First-principles data

DFT-PBE gives tetragonal Al2CuRh (space group #99) a volume of 14 Å³/atom.
MACE-MPA-0 (machine-learned potential) predicts that orthorhombic Ga3InP2As2 (space group #25) has a volume of 24 Å³/atom.
DFT-PBEsol gives orthorhombic Ta2O5 (space group #65) (ε_[010] = +2%, uniaxial) a volume of 14 Å³/atom. As measured, unstrained Ta2O5 (Pmmm) has a volume of 12.73 Å³/atom (diffraction).
RPBE predicts that MgCdS2 (space group R3m) (-1% biaxial strain in the (0001) plane) has a volume of 25 Å³/atom.
DFT-r2SCAN predicts that monoclinic SnNb2Pb3O9 (space group #8) has a volume of 15 Å³/atom.
PBE+D3(BJ) predicts that CdTe (ε_[001] = +3.6%, uniaxial) has a volume of 35 Å³/atom. In the lab, unstrained CdTe (F-43m) shows a volume of 34.01 Å³/atom (diffraction).
PET-OMat-S+D3(BJ) (machine-learned potential) gives perovskite RbMnF3 (space group Pm-3m) (-3% biaxial strain in the (001) plane) a volume of 15 Å³/atom.
DFT-PBEsol predicts that tetragonal BiInPt2Y (space group #129) has a volume of 23 Å³/atom.